First-principles data

| Formula | Symmetry | Case | observed | Method | Remark | Result |
|---|---|---|---|---|---|---|
| antifluorite silver telluride | #225 | - | Ag2Te (P21/c): volume = 22.61 Å³/atom (diffraction) | DFT-PBE | - | volume 25.5 Å3/atom |
| tetragonal yttrium niobate (YNbO$_{4}$) | #119 | under an applied pressure of 12 GPa | YNbO4 (β-fergusonite, C2/c) at ambient pressure: density = 5.57 g/cm³ (calculated from cell) | DFT-PBEsol | - | unit-cell edge length a 3.938 Å; unit cell dimension c 10.53 Å; mass per unit volume 5.001 g cm⁻³; average nearest-neighbor distance 1.974 Å; min. Y–1NN distance 2.091 Å; longest Y bond length in the first coordination shell 2.091 Å |
| ordered Hf$_{0.75}$Zr$_{0.25}$Se$_{2}$ | - | sheet | - | DFT-r2SCAN | - | ionization potential (IP) 5.96 eV |
| hexagonal titanium monosulfide (TiS) | #187 | - | TiS (R-3m): volume = 14.86 Å³/atom (diffraction) | DFT-PBEsol | - | volume 14.3 Å3/atom |
| rhombohedral Sn$_{3}$Zn$_{2}$O$_{5}$ | #166 | - | - | DFT-PBE | - | volume 13.8 Å3/atom |
| monoclinic ordered In$_{0.5}$Ga$_{0.5}$Sb | #8 | - | - | PET-OMat-S (machine-learned potential) | - | energy relative to the Cm ordering with 39% unlike pairs 7.031 meV atom⁻¹ |
| rhombohedral InGaPAs | #160 | biaxially strained by +1% in the (0001) plane | - | PET-OMat-S (machine-learned potential) | without LO-TO splitting | highest Γ-point phonon frequency 323 1/cm |
| In2NSb | P3m1 | - | - | optB88-vdW | - | DOS within ~0.2 eV of E$_{F}$ 0.349 states/eV per atom |